At the PET-MAD-S 1.6 (machine-learned potential) level, B1 gallium phosphide shows an average volume per atom of 16.7 Å³/atom. Experiment gives GaP (F-43m) a volume of 20.24 Å³/atom (diffraction). At the GW (G0W0@PBEsol) level, ordered Cd<sub>0.5</sub>Zn<sub>0.5</sub>S<sub>0.5</sub>Se<sub>0.5</sub> (#156) shows a calculated VBM–CBM gap of 1.89 eV. Measurements on Cd0.5Zn0.5S0.5Se0.5 (wurtzite, P63mc) find a band gap of 2.45 eV (film, 300 K, optical transmission). At the DFT-LDA level, MnFe2PdNi8 (Pmmm) shows a magnetic moment per atom of 1.14 μ_B/atom. At the MACE-MPA-0+D3(BJ) (machine-learned potential) level, GaAlO<sub>3</sub> (#8) shows a ΔE<sub>f</sub> of -2.65 eV/atom.